{"compound": "monoclinic GeSi2N4", "space_group": "Pm, monoclinic", "system": "under biaxial strain of -1% in the (001) plane", "method": "GFN1-xTB (tight binding)", "average volume per atom [Å³ per atom]": 11.7}
{"compound": "orthorhombic W3MoS8", "space_group": "Imm2, orthorhombic", "method": "PBE+D3(BJ)", "average volume per atom [Å³ per atom]": 17.4}
{"compound": "zinc-blende gallium(III) nitride", "system": "+1% uniaxial deformation along [111]", "measured": "unstrained GaN (P63mc): volume 11.52 Å³/atom (diffraction)", "method": "revPBE", "average volume per atom [Å³ per atom]": 12.4}
{"compound": "orthorhombic NaSrTa2O6", "space_group": "Cmmm, orthorhombic", "system": "under biaxial strain of -2% in the (001) plane", "method": "DFT-LDA", "average volume per atom [Å³ per atom]": 11.9}
{"compound": "cubic SnAsF", "space_group": "F-43m, cubic", "system": "P = 3 GPa", "method": "DFT (PBEsol)", "average volume per atom [Å³ per atom]": 18.6}
{"compound": "HgZn4S3Se2", "space_group": "Cm", "system": "-2% biaxial strain in the (0001) plane", "method": "Stillinger-Weber (force field)", "average volume per atom [Å³ per atom]": 21.5}
{"compound": "orthorhombic SrPbAsI", "space_group": "Pmm2, orthorhombic", "system": "P = 1.5 GPa", "method": "PET-OMAD-S (machine-learned potential)", "average volume per atom [Å³ per atom]": 41.8}
{"compound": "monoclinic MgCd2Zn2O5", "space_group": "C2/m, monoclinic", "method": "DFT (PBE)", "average volume per atom [Å³ per atom]": 11.6}
{"compound": "tetragonal HfNbO4", "space_group": "P-4m2, tetragonal", "system": "+0.75% uniaxial deformation along [100]", "method": "DFT (PBEsol)", "average volume per atom [Å³ per atom]": 10.6}
{"compound": "rhombohedral Sn3C", "space_group": "R3m, rhombohedral", "method": "DFT (PBE)", "average volume per atom [Å³ per atom]": 23.7}
{"compound": "Ti3MoSi8", "space_group": "C222", "system": "+1% biaxial strain in the (001) plane", "method": "DFT (PBEsol)", "average volume per atom [Å³ per atom]": 13.9}
{"compound": "monoclinic NbMo2CrN4", "space_group": "P2/m, monoclinic", "system": "+1.5% uniaxial deformation along [100]", "method": "DFT (PBEsol)", "average volume per atom [Å³ per atom]": 9.6}
{"compound": "orthorhombic HgMg3S2Se2", "space_group": "Cmm2, orthorhombic", "method": "AM05", "average volume per atom [Å³ per atom]": 25.4}
{"compound": "tetragonal MoNbCo6", "space_group": "P4/mmm, tetragonal", "method": "PET-OMat-S (machine-learned potential)", "average volume per atom [Å³ per atom]": 11.8}
{"compound": "SnGe2S3", "space_group": "Cm", "method": "r2SCAN meta-GGA", "average volume per atom [Å³ per atom]": 23.0}
{"compound": "tetragonal CPb3", "space_group": "P-4m2, tetragonal", "system": "under biaxial strain of +1% in the (001) plane", "method": "DFT (PBE)", "average volume per atom [Å³ per atom]": 29.3}
{"compound": "monoclinic InGaAl2P4", "space_group": "Pm, monoclinic", "method": "DFT-LDA", "average volume per atom [Å³ per atom]": 21.1}
{"compound": "Ta2Nb4AsP5", "space_group": "Cm", "system": "-2% uniaxial strain along [010]", "method": "DFT (PBEsol)", "average volume per atom [Å³ per atom]": 15.7}
{"compound": "B2 NiAl", "space_group": "Pm-3m", "measured": "volume 11.96 Å³/atom (diffraction)", "method": "EAM (force field)", "average volume per atom [Å³ per atom]": 11.4}
{"compound": "chalcopyrite AGS", "system": "starting from the I-42d structure", "measured": "volume 21.30 Å³/atom (diffraction)", "method": "PET-OMAD-S (machine-learned potential)", "average volume per atom [Å³ per atom]": 21.0}
{"compound": "hexagonal InPGe", "space_group": "P63/mmc, hexagonal", "method": "DFT (PBEsol)", "average volume per atom [Å³ per atom]": 21.0}
{"compound": "trigonal In3Ga2Al3N8", "space_group": "P3m1, trigonal", "method": "PET-MAD-S 1.6 (machine-learned potential)", "average volume per atom [Å³ per atom]": 12.5}
{"compound": "ZrMoN2", "space_group": "P-6m2", "method": "PET-OMAD-S (machine-learned potential)", "average volume per atom [Å³ per atom]": 12.5}
{"compound": "trigonal MgSn5O6", "space_group": "P3m1, trigonal", "method": "MACE-MPA-0 (machine-learned potential)", "remark": "doubtful: it relaxed to a cell whose proportions differ from the given one's by over 8%", "average volume per atom [Å³ per atom]": 23.2}
{"compound": "HfTi2Nb3N6", "space_group": "C2/m", "system": "+1% uniaxial strain along [001]", "method": "DFT (PBEsol)", "average volume per atom [Å³ per atom]": 10.3}
{"compound": "Li5BiO", "space_group": "F-43m", "method": "PET-OMat-S (machine-learned potential)", "average volume per atom [Å³ per atom]": 17.7}
{"compound": "orthorhombic ZrMnSn2", "space_group": "Pmm2, orthorhombic", "system": "ferromagnetic (010) planes stacked antiferromagnetically", "method": "DFT (PBE)", "average volume per atom [Å³ per atom]": 21.8}
{"compound": "rhombohedral TaNb3CN3", "space_group": "R3m, rhombohedral", "method": "MACE-MPA-0 (machine-learned potential)", "average volume per atom [Å³ per atom]": 11.1}
{"compound": "Ge3Si", "space_group": "P3m1", "method": "r²SCAN+rVV10", "average volume per atom [Å³ per atom]": 22.0}
{"compound": "orthorhombic Zn5SeTe4", "space_group": "Imm2, orthorhombic", "system": "under biaxial strain of +2.25% in the (001) plane", "method": "r2SCAN meta-GGA", "average volume per atom [Å³ per atom]": 27.8}
{"compound": "orthorhombic tantalum(V) nitride (Ta3N5)", "space_group": "Imm2, orthorhombic", "measured": "Ta3N5 (Cmcm): volume 12.82 Å³/atom (diffraction)", "method": "r2SCAN meta-GGA", "average volume per atom [Å³ per atom]": 11.5}
{"compound": "CdZn2Te3", "space_group": "P3m1", "method": "DFT-LDA", "average volume per atom [Å³ per atom]": 29.0}